First-principles data

Compound & Symmetry & System & Theory & Result & measured \\
\hline
Na2TiAlTe4 & P-3m1 & 2 + 2 superlattice & vdW-DF2 & E$_{form}$ -0.73 eV per atom & - \\
AsCsPb & No. 160 & - & PET-OMAD-S (machine-learned potential) & bulk modulus B$_0$ 23 GPa & - \\
AgCoCu$_4$Ta$_2$ & No. 25 & superlattice with 1/1 periodicity & r²SCAN & mass per unit volume 12.02 g/cm3; avg. NN distance r$_{NN}$ 2.567 angstrom; cell length a 4.324 angstrom; unit-cell edge length b 5.489 angstrom; c 4.558 angstrom; avg. distance from Co to its 12 NNs 2.643 angstrom & - \\
Ti3Ag & Pm-3n & - & GGA-PBEsol & cell volume per atom 16.2 A^3/atom & Ti3Ag (P4/mmm): volume 17.31 Å³/atom (diffraction) \\
PdAu & Pm-3m & 1 + 1 superlattice & HSE06 & calculated energy band gap 0.00 eV & - \\
Au$_3$Mg$_2$Pd$_3$ & No. 25 & superlattice with 1/1 periodicity & PET-OMat-S (machine-learned potential) & G$_H$ 34.15 GPa; Hill-averaged Young's modulus 93.44 GPa; highest Γ-point phonon frequency of the simulation cell 236.9 cm-1; Poisson's ratio (Voigt–Reuss–Hill average) 0.368; longitudinal sound velocity v$_l$ (polycrystalline) 3.708 km/s; transverse wave speed c$_T$ in a polycrystalline solid 1.693 km/s & - \\
Al$_2$S$_2$Te & No. 109 & - & DSH & median optical transition energy 7.269 eV & - \\
AlGaSnBi$_{2}$ & P4/nmm & 1 + 1 superlattice & vdW-DF-cx & electronic density of states near the Fermi level (within about 0.4 eV) 0.550 states/eV per atom & - \\